At the r2SCAN meta-GGA level, MoAs2 [C2/m] shows a density of 8.02 g/cm³, an energy above competing phases of -18 meV/atom, a cohesive energy of 4.06 eV/atom and a states at Fermi level of 0.32 per eV per atom.
According to r2SCAN meta-GGA, barium strontium iridium oxide (Ba2SrIrO6) [Fm-3m] has a density of 6.87 g/cm³ and a cohesive energy of 5.31 eV/atom.
According to r2SCAN+U, sodium cobalt fluoride (Na5Co7F24) [P-1] has a density of 3.61 g/cm³ and an energy above competing phases of 37 meV/atom.
According to the RPA on formation and cohesion (on PBEsol's orbitals), CaAl2Si2-type BaCd2As2 [P-3m1] has a cohesive energy by the RPA of 2.59 eV per atom.
At the HSEsol level, lithium thallium silver telluride (LiTl2AgTe4) [I-42m] shows a calculated band gap of 0.39 eV.
According to G0W0 with spin-orbit coupling, CsF2 [I4/mmm] has a calculated band gap of 4.28 eV.
According to r2SCAN+U, Na2FeF4 [Pbam] (remark: the magnetic order is undecided) has a largest atomic moment of 3.43 μB, a magnetisation of 0.54 T and a lead of parallel spins over the best other order of 0.0 meV per magnetic atom.
According to r2SCAN meta-GGA, U10C2S3 [P-3m1] has an energy of formation of -0.75 eV/atom.
According to r2SCAN+U, double perovskite La2MnFeO6 [P21/c] has a calculated least direct gap of 1.33 eV.
According to HSE06 hybrid DFT, indium niobium oxide (InNbO4) [Pnc2] has a calculated least direct gap of 4.93 eV.
According to r2SCAN+rVV10, Cs2SnTeS2 [C2/m] has a volume of 40.8 Å³/atom.
According to r2SCAN meta-GGA, hafnium titanium iridium boride (HfTiIr6B) [P4/nmm] has a density of 18.22 g/cm³, an energy above competing phases of 2 meV/atom, a cohesive energy of 7.50 eV/atom and a states at Fermi level of 0.35 per eV per atom.
At the r2SCAN meta-GGA level, manganese iron selenide (Mn3Fe2Se6) [P31m] shows a largest atomic moment of 4.20 μB.
According to DFT (PBE), the Li-Zr-Fe-Co compound LiZrFe4Co6 [P4/mmm] has a net moment of 1.58 μB/atom.
According to r2SCAN meta-GGA, Mg3B2N4 [P-3m1] has an energy of formation of -0.93 eV/atom.
According to r2SCAN meta-GGA, Li5OCl3 [P4/nmm] (non-spin-polarized) has a shear modulus of 28 GPa and a Young's modulus of 68 GPa.
According to r2SCAN meta-GGA, copper sulfide (CuS) [R-3m] has a volume of 17.4 Å³/atom. In the lab, CuS (P63/mmc) shows a volume of 17.01 Å³/atom (diffraction).
At the r2SCAN meta-GGA level, lithium iron nitride (Li11Fe4N8) [C2] shows a density of 3.17 g/cm³, an energy above competing phases of 25 meV/atom, a cohesive energy of 3.75 eV/atom and a states at Fermi level of 0.26 per eV per atom.
According to r2SCAN+rVV10, Y8C4I5 [P2/m] has an energy of formation of -0.97 eV/atom.
At the r2SCAN+U level, KSrFe2O3F3 [Pmma] shows a density of 4.51 g/cm³ and an energy above competing phases of 79 meV/atom.
At the r2SCAN+rVV10 level, rubidium platinum selenide (Rb2Pt3Se4) [Fmmm] shows an energy of formation of -0.76 eV/atom.
At the r2SCAN meta-GGA level, the K-Sr-Bi compound KSr2Bi6 [Cmcm] shows an energy of formation of -0.54 eV/atom.
At the r2SCAN meta-GGA level, potassium cobalt manganese sulfide (K2CoMn2S4) [C222] shows a volume of 22.8 Å³/atom.
According to DFT (PBE), the Gd-Os-Al compound Gd2Os2Al [Cmmm] has a net moment of 0.00 μB/atom.